DFT results

When AuIr<sub>2</sub>Sc<sub>4</sub> (R-3m, no. 166) is calculated with HISS, the mean atomic volume is 19.1 A^3/atom.

When Ca2AlGeP (P21/m) is calculated with PET-OMAD-S (machine-learned potential) (remark: without LO-TO splitting), the highest Γ-point phonon frequency is 379 cm⁻¹.

When AuKCsSb (Ama2, no. 40) is calculated with r2SCAN (remark: doubtful), the electron effective mass is 0.56 m_0.

When AlGaIn3Sb5 (Cm) is calculated with PBE0, the calculated E<sub>g</sub> is 1.24 eV.

We ran HSE06 on Mo<sub>4</sub>W<sub>3</sub>Ta (Pmmm, no. 47) (under biaxial strain of +1.5% in the (100) plane, other dimensions fixed) and found that its electronic density of states near the Fermi level (within about 0.2 eV) is 0.407 states/eV per atom, its strain energy E<sub>s</sub> is 15.20 meV per atom and its average of the two in-plane principal stresses (tension taken as positive) is 9.987 GPa.

When AlMo<sub>2</sub>TiC<sub>2</sub> MAX phase is calculated with PBEsol+DMFT, the maximum PM-phase persistent d-shell moment is 0.115 μB, the largest instantaneous d-shell magnetic moment is 1.742 μB and the m*/m<sub>band</sub> is 1.114.

We ran PET-MAD-S 1.6 (machine-learned potential) on Ru<sub>3</sub>CuNi<sub>2</sub>Pt<sub>2</sub> (Fmmm, no. 69) (under biaxial strain of -2% in the (001) plane) (remark: without LO-TO splitting) and found that its highest Γ-point phonon frequency is 280 cm⁻¹.

When TiSi<sub>2</sub>Se<sub>6</sub> (P-31m, no. 162) is calculated with MACE-MPA-0 (machine-learned potential), the Hill shear modulus is 28.29 GPa, the Young's modulus (Voigt–Reuss–Hill average) is 75.18 GPa, the C<sub>11</sub> is 111.9 GPa, the C<sub>12</sub> is 55.82 GPa, the C<sub>13</sub> is 55.24 GPa and the C<sub>33</sub> is 102.0 GPa.

When IrZnNaH<sub>6</sub> (F-43m, no. 216) is calculated with SCAN, the mean atomic volume is 8.2 A^3/atom.

We ran r2SCAN+D3(BJ) on Al4N3P (Cm) and found that its mean atomic volume is 12.5 A^3/atom.

We ran WC on AlCuAu (Ama2, no. 40) and found that its electronic density of states near the Fermi level (within about 0.2 eV) is 0.268 states/eV per atom.

When Ti<sub>2</sub>HfB<sub>6</sub> (P6/mmm, no. 191) (constrained to the HfZr<sub>2</sub>B<sub>6</sub> lattice) is calculated with HSE06, the electronic density of states near the Fermi level (within about 0.2 eV) is 0.117 states/eV per atom.

When LiO<sub>8</sub> (Cm, no. 8) (at a pressure of 6 GPa) is calculated with rev-vdW-DF2, the electronic density of states near the Fermi level (within about 0.2 eV) is 0.265 states/eV per atom.

We ran vdW-DF-C09 on In<sub>5</sub>CoLa (P4/mmm, no. 123) and found that its calculated E<sub>g</sub> is 0.00 eV.

When ZnTiSc (P4/nmm, no. 129) is calculated with HSE06, the formation energy is -0.21 eV per atom.

Experiment gives unstrained CdS (P63mc) a band gap of 2.42 eV. When wurtzite CdS (P6<sub>3</sub>mc, no. 186) (uniaxial strain ε = +2% along [0001]) is calculated with DD-r2SCANH, the calculated E<sub>g</sub> is 2.48 eV.

When Mg<sub>2</sub>CdO<sub>3</sub> (P-3m1, no. 164) is calculated with LDA, the calculated smallest direct gap is 2.393 eV.

When PbCsBr<sub>3</sub> (I4/mcm, no. 140) (under biaxial strain of -0.8% in the (110) plane) is calculated with revM06, the calculated smallest direct gap is 4.082 eV.

We ran HISS on Pt<sub>2</sub>TiS<sub>3</sub>Se<sub>3</sub> (P3m1, no. 156) (under biaxial strain of -1.5% in the (0001) plane) and found that its calculated E<sub>g</sub> is 0.92 eV.

When ZnPtHf<sub>4</sub> (P4/mmm, no. 123) is calculated with SOGGA, the formation energy is -0.47 eV per atom.

We ran r2SCAN on Sn<sub>6</sub>S<sub>2</sub>SeTe<sub>3</sub> (C2/m, no. 12) (constrained to the Pb<sub>6</sub>S<sub>2</sub>SeTe<sub>3</sub> lattice) (remark: doubtful: the gap is so narrow that the bands may be crossed or inverted) and found that its calculated E<sub>g</sub> is 0.12 eV.

When LaPd2Ga (R-3m) is calculated with rSCAN, the mean atomic volume is 20.7 A^3/atom.

When Mo<sub>2</sub>TiSi<sub>2</sub>C<sub>5</sub> (P3m1, no. 156) is calculated with PBEsol, the formation energy is 0.11 eV per atom.

We ran r2SCAN+D3(BJ)-ATM on AlIn<sub>3</sub>P<sub>3</sub>As (Amm2, no. 38) (under biaxial strain of -2.4% in the (010) plane) (remark: without LO-TO splitting) and found that its highest Γ-point phonon frequency is 414 cm⁻¹.